monoclinic Sr2Ag2Ga (C2/c), (100) surface plane, 15.0 Å film by HISS (remark: doubtful: it includes the strain energy of another functional's geometry) → surface energy 0.53 J/m2
orthorhombic CoAl2TeO8 (Cmmm), (010) surface plane, 9.5 Å film by r2SCAN → surface energy 0.76 J/m2
trigonal TaW4MoN6 (P3m1), V_N^{×} (site 3 of 6), 48-atom cell by PBEsol → density of states within about 0.4 eV of the Fermi level 0.638 states/eV per atom
1T-PdS2 (P-3m1) by HSE06+D3(BJ) → theoretical band gap 0.00 eV; vs expt.: PdS2 (Pbca): band gap = 0.7 eV